DFT results

Calculations on Bi1 In2 O8 Sb1 (space group Immm) with r²SCAN yield a volume of 12.9 Å³/atom.
Calculations on Pt1 Se4 Zr1 (space group C2/m) with HSE06+D3 yield a volume of 24.3 Å³/atom.
Calculations on CsRbSrSn2S4 (space group Cm) with LDA yield a volume of 28.7 Å³/atom.
With r²SCAN, we obtain for HfTa2Al2 (space group P4/mbm) a volume of 17.6 Å³/atom.
With MACE-MPA-0 (machine-learned potential), we obtain for Cl6 In1 K2 Ti1 (space group R-3) a volume of 30.7 Å³/atom.
With PET-OMAD-S+D3(BJ) (machine-learned potential), we obtain for In1 S3 Si1 (space group P-31m) a volume of 20.2 Å³/atom.
With r²SCAN+D3(BJ)+SOC, we obtain for Mo1 S1 Se1 (space group R3m) a volume of 19.1 Å³/atom.
With HSE06, we obtain for chalcopyrite ZnGeP2 (space group I-42d) a volume of 20.1 Å³/atom. In experiments on it, the volume is 20.05 Å³/atom (diffraction).
With PET-OMat-S (machine-learned potential), we obtain for Ni5AuInCo (space group Immm) a volume of 12.9 Å³/atom.
With PBEsol, we obtain for TlAlMo2O8 (space group P-3m1) a volume of 16.4 Å³/atom.
With SevenNet-0+D3(BJ) (machine-learned potential), we obtain for Ta3VN4 (space group P-6m2) a volume of 10.4 Å³/atom.
Calculations on EuCuGa2 (space group Cmcm) with HSE06 yield a volume of 20.7 Å³/atom.